compound, symmetry, system, method, result, lab value
Co7Fe4Mn4Si5, R3m, -, r²SCAN, magnetic moment 1.33 μB/atom, -
SnTl2O2F2, I4/mmm, -, r²SCAN, volume 17.5 Å³/atom, -
V7O8, I-42m, -, r²SCAN+U, density 5.23 g/cm³; energy above competing phases 20 meV/atom; states at Fermi level 0.40 per eV per atom, -
TaSeS, R3m, -, r²SCAN, volume 21.9 Å³/atom, -
MnCo4Al, Cmmm, transition: Curie, PBE linear response, Curie-Weiss temperature by linear response 1384 K; magnon bandwidth by linear response 1005 meV, -
Li2PtBr6, P-31m, -, HSE06+D3, computed least direct gap 2.81 eV; density 5.23 g/cm³; energy above competing phases -44 meV/atom, -
Y2BaS4, Cmcm, -, r²SCAN, magnetic moment 0.00 μB/atom, -
Mn3Cd2O8, C2/m, -, r²SCAN+U, swelling on filling with Li 5.4 %; mean voltage on filling with Li 2.43 V; mean binding energy of Li in the voids 2.43 eV per atom; Li atoms taken up per formula unit 1; energy above rivals once filled with Li 38 meV per atom, -
LiLaSiO4, I-4, -, the RPA on formation and cohesion (on PBEsol's orbitals), formation energy by the RPA -3.15 eV per atom, -
Zn3Co2, P4132, -, r²SCAN, volume 12.4 Å³/atom, -
Cs6Pd2Pt, Cmcm, -, PBE, computed least direct gap 1.16 eV, -
CoNaSi, P4/nmm, -, r²SCAN, bulk modulus 49 GPa, -
Fe7O9F3, P1, "metal: Li, role: anode", r²SCAN+U, mean voltage with Li down to 0.05 V 1.80 V; capacity for Li down to 0.05 V 951 mAh/g; change of volume with Li down to 0.05 V 69 %, -
NpCoB4, P4/mmm, -, r²SCAN, volume 9.9 Å³/atom, -
V2O3, P-1, -, r²SCAN+U, volume 14.0 Å³/atom, V2O3 (R-3c): volume 9.86 Å³/atom (diffraction)
GaBe2CuS4, Pmn21, -, PBE, volume 16.7 Å³/atom, -
Cr2La3N6, I4/mmm, -, PBE, shear modulus 70 GPa; Young's modulus 182 GPa, -
PbCl4, Pmmn, -, PBE, formation energy -0.70 eV/atom, -
YCsGeS4, P212121, -, r²SCAN+rVV10, volume 27.1 Å³/atom, -
WBa2RaO6, I4/m, -, r²SCAN, formation energy -2.82 eV/atom, -
MoScB3, I41/amd, -, r²SCAN, shear modulus 224 GPa; Young's modulus 518 GPa, -
ordered ThTe2.5Se0.5, Pmmn, -, r²SCAN, volume 36.7 Å³/atom, -
LuKF4, Cmcm, -, r²SCAN, formation energy -3.90 eV/atom, -
BeNiTi, Cmcm, -, r²SCAN, formation energy -0.38 eV/atom, -
NiSc2Si2, C2/m, -, r²SCAN, magnetic moment 0.13 μB/atom, -
Hf2MnTe2, I4/mmm, spin-unpolarized, r²SCAN+rVV10, formation energy -0.39 eV/atom, -
NaTaSe2, P63/mmc, -, r²SCAN, formation energy -1.10 eV/atom, -
Ti2VB6, P6/mmm, -, PBE, shear modulus 248.8 GPa; Young's modulus 567 GPa, -
Ge2ON2, Cmc21, -, PBE, magnetic moment 0.00 μB/atom, -
NbLiB2H, Pmmn, -, r²SCAN, magnetic moment 0.00 μB/atom, -
CrFe3O6, Cc, -, r²SCAN+U, volume 10.8 Å³/atom, -
CrRbCl3, I4/mcm, transition: Curie, r²SCAN+U fit to orders, mean-field Curie temperature by the fit to orders 327 K; Curie-Weiss temperature by the fit to orders 327 K; magnon bandwidth by the fit to orders 88 meV; spin-wave stiffness by the fit to orders 140 meV Å², -